DFT results

Ni4AlCrTi9O25 [P2_1] by r²SCAN+U => atomic volume 11.2 Å3/atom
CsRbSc2O4 [P4mm] by r²SCAN+rVV10 => atomic volume 18.1 Å3/atom
TaPt9Ga2 [P-3m1] by r2SCAN => atomic volume 15.2 Å3/atom
CaHf7S12 [Cmcm] by r2SCAN => atomic volume 21.3 Å3/atom
LiRuO2 [C2/m] by r2SCAN => atomic volume 9.2 Å3/atom
NiPt3Sn4 [P-3m1] by PBEsol => atomic volume 19.2 Å3/atom
Rh [P-31m] by r2SCAN => atomic volume 14.8 Å3/atom; vs lab value: Rh (Fm-3m): volume 13.75 Å³/atom (diffraction)
Ge2P2Se6 [R-3] by HSE06+D3 => atomic volume 23.7 Å3/atom